RPBE predicts that InAlNSb in P3m1 (remark: doubtful) has a ⟨vF⟩ of 4.125 10⁵ m/s.

PBE+D3 gives ordered Mg0.5Zn0.5Br2 in Cmmm a formation enthalpy of -1.3 eV atom⁻¹.

PET-OMat-S (machine-learned potential) gives AuSn3 in P4/mmm a V/N of 27 Å^3/atom.

PET-MAD-S 1.6 (machine-learned potential) gives TiTaAl2 in P3m1 a V/N of 17 Å^3/atom.

GGA-PBE predicts that SnPbSi4Ge6 in Pm has a N(E) within ~0.4 eV of EF of 0.059 states/eV per atom.

optB88-vdW predicts that Mg3PAs in Cmme (-1.2% uniaxial strain along [001]) (remark: doubtful: the cell isn't fully relaxed) has a tension-positive uniaxial stress of -0.990 GPa.

r²SCAN gives Zr6TiGeO16 in C2 (-2.4% biaxial strain parallel to (001)) a longest O bond length in the first coordination shell of 2.232 angstrom and a relative change in the (001) interplanar spacing of 3.494 %.

GGA-PBEsol predicts that α-germanium telluride in R3m (-2% biaxial strain parallel to (0001)) has an a of 4.073 angstrom, a c of 10.62 angstrom, a theoretical density of 6.536 g/cm^3, a mean nearest-neighbour distance of 2.803 angstrom, a minimum first-shell distance around Te of 2.803 angstrom and a longest Te bond length in the first coordination shell of 3.097 angstrom. Experiment gives unstrained GeTe (R3m) a = 4.173, c = 10.691 Å (300 K, diffraction) and a density of 6.2 g/cm³ (approximate).

GGA-PBE gives Hg4MgSeTe4 in I-4 (-1.5% uniaxial strain parallel to [110]) a c of 6.598 angstrom, a theoretical density of 6.744 g/cm^3, a mean nearest-neighbour distance of 2.772 angstrom, a minimum first-shell distance around Mg of 2.809 angstrom, a longest Mg bond length in the first coordination shell of 2.813 angstrom and a mean transverse strain ε_trans of 0.566 %.

r2SCAN+rVV10 gives Sn2SiGe3 in P3m1 a formation enthalpy of 0.1 eV atom⁻¹.

PET-MAD-S 1.6 (machine-learned potential) gives silicon in Ia-3 a transverse acoustic velocity vT in polycrystalline form of 5.034 km s⁻¹ and an elastic-constant Debye temperature TD of 627.2 K. Measurements on it find a Debye temperature of 517 K (polycrystal, calorimetric, low-temperature heat capacity). Measurements on Si (cubic, Fd-3m) find a transverse speed of sound of 5.3 km/s.

GGA-PBEsol predicts that Pb2ZrSnS6 in Cm (remark: doubtful) has a harmonic mean of the directional hole effective masses of 0.610 m0.

r2SCAN0 gives Tl3VSe4 in I-43m a computed smallest direct gap of 3.109 eV.

GGA-PBEsol gives ScIn3O6 in R3 an a of 5.464 angstrom, a c of 14.50 angstrom, a theoretical density of 6.449 g/cm^3, a mean nearest-neighbour distance of 2.104 angstrom, a minimum first-shell distance around In of 2.127 angstrom and a longest In bond length in the first coordination shell of 2.273 angstrom.

MACE-MPA-0 (machine-learned potential) gives Zn6S5Se in P3m1 a V/N of 21 Å^3/atom.

GGA-PBEsol predicts that MnCoTe2 in Pmma has a N(E) within ~0.2 eV of EF of 0.863 states/eV per atom, a spin polarization near EF of -0.76 % and a maximum spin magnetic moment on a single atom of 2.626 μB.

PBE+D3(BJ) predicts that Pt4ZrSe10 in P-3m1 has a formation enthalpy of -0.6 eV atom⁻¹.

GGA-PBEsol gives PtNiSi2 in P21 a computed Eg of 0.0 eV.

GGA-PBE gives scandium aluminate in C2/m a formation enthalpy of -3.3 eV atom⁻¹.

GGA-PBEsol gives AgH2OCl in Cmcm a V/N of 13 Å^3/atom.

PET-OMat-S (machine-learned potential) predicts that Nb3Ni3SnGeSi2 in Pm has a lowest q = 0 optical phonon frequency ν_opt (minus sign if imaginary) of 77.28 1/cm.

GGA-PBE predicts that AuCuMn2Sb2 in Cm (-0.5% uniaxial strain parallel to [001]) has a V/N of 21 Å^3/atom.

GGA-PBEsol gives Al2PSb in P-4m2 (+3.6% shear strain between [110] and [001]) (remark: without LO-TO splitting) a top zone-centre optical mode of 385 1/cm.

PBE+D3(BJ) predicts that WMo2VTe8 in Pm has a formation enthalpy of -0.2 eV atom⁻¹.

HSEsol gives zirconium dioxide in Pbca a computed Eg of 5.3 eV. In experiments on ZrO2 (phase not stated), the band gap is 5.8 eV (indirect).

GGA-PBE gives Sr4ScNbS8 in C2/m a computed Eg of 0.3 eV.

rev-vdW-DF2 gives Mn2Ge2Se3Te in Pm (-2.4% [100] uniaxial strain, lateral dimensions fixed) a computed Eg of 0.0 eV.

LAK gives NaCl-type scandium antimonide (+2% uniaxial strain parallel to [001]) a computed Eg of 0.0 eV.

r²SCAN gives ilmenite lithium niobate (remark: doubtful) an average electron effective mass of 2.60 m0.

GGA-PBEsol gives InGaAlP3 in P3m1 (+2% equibiaxial strain in (0001), other strain components zero) a computed smallest direct gap of 0.908 eV.

r²SCAN predicts that Cs3NiF5 in P4/mbm has a maximum spin magnetic moment on a single atom of 1.720 μB.

PET-OMAD-S (machine-learned potential) gives Sn2GePb in Pm a lowest q = 0 optical phonon frequency ν_opt (minus sign if imaginary) of 12.00 1/cm.